At the PBEsol level, Ni₃Cu₃Sn₂ (space group Pmm2) (ε_[001] = -0.5%, uniaxial) shows an average volume per atom of 13.0 Å³ per atom.
According to rigid-ion Morse (force field), kyanite (Al₂SiO₅) (ε_[001] = +2%, uniaxial) has an average volume per atom of 9.2 Å³ per atom. Experiment gives unstrained Al2SiO5 (P-1) a volume of 9.17 Å³/atom (298 K, diffraction).
According to HSE06@PBE, Ba3SrNb2O9 (space group P63/mmc) has a theoretical energy gap of 5.34 eV.
At the PBE level, MnFe3 (space group P4/mmm) shows a unit cell dimension a of 4.021 Å, a lattice constant c of 2.802 Å, a crystallographic density D_x of 8.153 g/cm3, a mean NN distance of 2.451 Å, a shortest Fe–neighbor distance in the first coordination shell of 2.451 Å and a maximum distance from Fe to its first-shell neighbors of 2.451 Å.
At the PET-OMat-S (machine-learned potential) level, MgZn4S5 (space group R3m) shows a G_H of 30.30 GPa, an E_VRH of 78.88 GPa, an elastic modulus C11 of 110.5 GPa, an elastic modulus C12 of 49.01 GPa, an elastic modulus C13 of 38.19 GPa and an elastic modulus C33 of 124.8 GPa.
At the revPBE level, In₄GaAlN₆ (space group Cm) (ε_[001] = -1%, uniaxial) shows a theoretical minimum vertical band gap of 0.382 eV.
At the WC level, a sheet of MoTe2 shows an average DOS within approximately ±0.2 eV of the Fermi level of 0.241 states/eV per atom.
According to HSE06@PBE, K₂SrH₂Br₂ (space group P4/mmm) (pressure: 4 GPa) has a theoretical minimum vertical band gap of 3.890 eV.
According to PBEsol, MnHI (space group P6₃/mmc) (remark: doubtful) has an average DOS within approximately ±0.2 eV of the Fermi level of 0.229 states/eV per atom and a spin polarisation of the electronic states near the Fermi level of -42.57 %.
At the HSE06@PBE level, glaserite-type K3NaSe2O8 (space group P-3m1) (+1.5% uniaxial strain along [1-100]) shows a theoretical minimum vertical band gap of 5.955 eV.
At the PBEsol level, In3Ga2AlSb6 (space group C2) shows a lowest Γ-point phonon frequency excluding acoustic modes (imaginary reported as negative) of 42.95 cm-1.
At the HSE06 level, BaSrAl₈ (space group Cmmm) (ε_[100] = -0.8%, uniaxial) shows a theoretical energy gap of 0.00 eV.
According to SevenNet-l3i5 (machine-learned potential), CrCdSTe (space group P3m1) (remark: doubtful: it relaxed to a cell whose proportions differ from the given one's by over 8%; without LO-TO splitting) has an ω_max(Γ) of 164 cm-1.
At the PBEsol level, a freestanding sheet of CdTiCl₆ (strained +1.6% along both in-plane axes) shows a valence band maximum below the vacuum level of 7.80 eV.
According to PET-OMAD-S (machine-learned potential), Be2Hf2AlSb (space group P-6m2) has a lowest Γ-point phonon frequency excluding acoustic modes (imaginary reported as negative) of 122.9 cm-1.
At the RPBE level, a sheet of GeBiSbTe4 (remark: doubtful) shows an electron affinity (EA) of 4.87 eV.
At the PBE+D3(BJ) level, W₄S₅Se₃ (space group Pm) (+1% (001) biaxial strain, out-of-plane dimension fixed) shows a CBM effective mass of 0.43 m0.
At the PBEsol level, TiBiFe2O6 (space group R3) (+4.5% biaxial strain in the (0001) plane) (remark: doubtful) shows a strain energy per atom of 33.19 meV/atom.
According to PBEsol, monoclinic NaOH (space group P21/m) has a CBM effective mass of 0.46 m0.
At the LDA level, rock-salt FeO (ε_biax = -2% in the (001) plane) shows an average volume per atom of 9.0 Å³ per atom. Experimentally, unstrained FeO (Fm-3m) has a volume of 10.12 Å³/atom (298 K, diffraction).
According to PBE, Cd₅SSe₂Te₂ (space group R3m) (ε_biax = -1.5% in the (0001) plane) has a strain energy per atom of 3.739 meV/atom and a mean in-plane stress (negative in compression) of -1.129 GPa.
At the PBE+U level, HgCo₃Mn₄O₁₂ (space group Im-3) shows a formation energy of -1.50 eV per atom.
At the PBEsol level, purple plague (AuAl2) (space group Fm-3m) (remark: without LO-TO splitting) shows an ω_max(Γ) of 266 cm-1.
At the PBEsol level, a freestanding sheet of Hf₂TiS₆ shows a mean NN distance of 2.467 Å, a thickness d from the bottommost to the topmost atom of 2.954 Å, a unit cell dimension a of 3.529 Å, a unit-cell parameter b of 18.31 Å and an average nearest-neighbor distance at the 6-coordinate Ti site of 2.435 Å.
At the revPBE level, TaNbO₅ (space group Pm) (ε_biax = -1.2% in the (001) plane) shows a theoretical energy gap of 2.15 eV.
At the PBEsol level, In₂CdMnCl₆ (space group R3) shows a formation energy of -0.95 eV per atom.
According to PBE+U, Y₂LuMn₃O₉ (space group P6₃cm) has a largest atomic spin magnetic moment of 3.850 Bohr magnetons.
At the RPBE+D3 level, a freestanding sheet of AgBiCl₄ shows a valence band maximum below the vacuum level of 6.60 eV.
At the MACE-MPA-0+D3(BJ) (machine-learned potential) level, β-Ge3N4 (space group P63/m) shows a formation energy of -0.21 eV per atom. In experiments on Ge3N4 (phase not stated), the formation enthalpy is -15.1 kcal/mol (298 K).
According to PET-OMat-S (machine-learned potential), ScTaFe₃Pt₃ (space group P-4m2) (ε_biax = +1% in the (001) plane) has a strain energy per atom of 1.870 meV/atom and a mean in-plane stress (negative in compression) of 1.922 GPa.
According to PBE, B2 AlRu (remark: without LO-TO splitting) has an ω_max(Γ) of 309 cm-1.
At the PBEsol level, Ru₃SiGe₄ (space group P3m1) shows a formation energy of 0.08 eV per atom.